PET-MAD-S 1.6 (machine-learned potential) run on Sr₂RuGa (R3m, No. 160), under biaxial strain of -0.75% in the (0001) plane finished: volume per atom = 32.2 Å^3/atom
DFT (r2SCAN) run on InAl3N4 (Pm), -1% biaxial strain in the (010) plane finished: volume per atom = 11.4 Å^3/atom
PET-OMat-S+D3(BJ) (machine-learned potential) run on Ba₃SrSbBr₅ (Imm2, No. 44) finished: volume per atom = 39.9 Å^3/atom
r²SCAN+D3(BJ) run on chalcopyrite copper gallium selenide, under biaxial strain of +0.75% in the (110) plane finished: volume per atom = 21.7 Å^3/atom [experiment: unstrained CuGaSe2 (I-42d): volume 21.76 Å³/atom (293 K, diffraction)]